| Crystal | Symmetry | Case | Method | Remark | Result | measured |
|---|---|---|---|---|---|---|
| α′-CoFe | - | - | SevenNet-l3i5 (machine-learned potential) | - | volume 11 Å³ per atom | volume = 11.66 Å³/atom (diffraction) |
| AlN | F$\bar{4}$3m, cubic | - | PBE | - | mean electronic relative permittivity 4.618; long-wavelength refractive index (mean over directions) 2.149; birefringence (extraordinary less ordinary index) 0.000 | electronic permittivity = 4.2 (zinc blende); AlN (P63mc): refractive index = 2.11 (at 1550 nm, 300 K) |
| MgPbO$_{2}$ | - | 2D form, strained -1.5% along both in-plane axes | rSCAN | doubtful | ionization energy 4.4 eV | - |
| NaAg$_{4}$Sn$_{2}$ | R$\bar{3}$m, rhombohedral | - | PBEsol | - | density 7.659 g/cm³; mean distance to the nearest neighbour 2.852 Å; lattice constant a 4.624 Å; lattice constant c 24.30 Å; mean distance from the Sn site to its 10 nearest neighbours 3.028 Å | - |
| LaScB$_{2}$Se$_{6}$ | R$\bar{3}$, rhombohedral | - | SCAN | doubtful: it includes the strain energy of another functional's geometry | formation energy -1.0 eV per atom | - |
| LuTlPI | R3m, rhombohedral | - | PBE+D3 | - | hole mass (harmonic mean over directions) 0.459 m_e | - |
| cubic perovskite CaTiO$_{3}$ | - | - | PBE | - | volume 12 Å³ per atom | CaTiO3 (Pnma): volume = 11.17 Å³/atom (diffraction) |
| SnSSe | - | 2D form | HSE06@PBE | - | computed smallest direct gap 1.686 eV | - |
| MgZnNBr | R3m | at 1 GPa | LDA | - | volume 14 Å³ per atom | - |
| Te$_{4}$Se$_{5}$ | P1, triclinic | - | PBEsol | - | lattice constant a 6.880 Å; lattice constant b 6.882 Å; lattice constant c 6.884 Å; density 6.057 g/cm³; mean distance to the nearest neighbour 2.606 Å; shortest distance from Te to its first shell of neighbours 2.658 Å | - |
| Gd$_{2}$RhGa$_{8}$ | P4/mmm, tetragonal | - | PBE+U | - | largest spin moment on one atom 6.910 μB | - |
| CsMnH$_{3}$ | Pm$\bar{3}$m, cubic | - | r2SCAN | - | hole mass (harmonic mean over directions) 3.784 m_e; largest spin moment on one atom 4.384 μB | - |
| Co$_{2}$Ir$_{2}$NiCu$_{3}$ | P1, triclinic | - | PBE | - | density of states within about 0.4 eV of the Fermi level 1.105 states/eV per atom; spin polarisation near the Fermi level -37.28 %; largest spin moment on one atom 1.832 μB | - |
| cubic ZrN | - | - | LAK | doubtful: it includes the strain energy of another functional's geometry | energy relative to the NiAs type structure -331.5 meV/atom | - |
| NbWSi$_{4}$ | C2/m, monoclinic | - | PET-OMAD-S (machine-learned potential) | - | volume 14 Å³ per atom | - |
| trigonal Te | P3$_{1}$21, trigonal | biaxial ε$_{∥}$ = +2%, (0001) plane | PBE+D3(BJ) | - | volume 33 Å³ per atom | unstrained Te (P3121): volume = 33.94 Å³/atom (diffraction) |
| Mg$_{4}$As$_{2}$O$_{9}$ | P$\bar{3}$, trigonal | under 6 GPa | r2SCAN | - | computed band gap 2.2 eV | - |
| ilmenite NaBiO$_{3}$ | R$\bar{3}$, rhombohedral | under 4.5 GPa | HSE06@PBE | - | computed smallest direct gap 2.714 eV | - |
| SnAl2 | P-3m1 | on the lattice of GaAl2 | PBEsol | - | lowest optical phonon at the zone centre (negative if imaginary) 62.79 cm⁻¹ | - |
| CsCl-type SiRu | - | - | PBE | - | volume 13 Å³ per atom | - |
| K$_{2}$AgSb | Cmcm, orthorhombic | - | PET-OMAD-S (machine-learned potential) | - | formation energy -0.4 eV per atom | - |
| ordered Ta$_{1.5}$Nb$_{0.5}$C | P2/m, monoclinic | - | WC | - | density of states within about 0.4 eV of the Fermi level 0.329 states/eV per atom | - |
| Cu$_{3}$Se$_{2}$ | Cmm2, orthorhombic | biaxial ε$_{∥}$ = -2.4%, (001) plane | r2SCAN | - | volume 17 Å³ per atom | unstrained Cu3Se2 (P-421m): volume = 17.56 Å³/atom (diffraction) |
| CaCd2Sb2 | P-3m1 | - | PBE | - | volume 30 Å³ per atom | volume = 28.44 Å³/atom (diffraction) |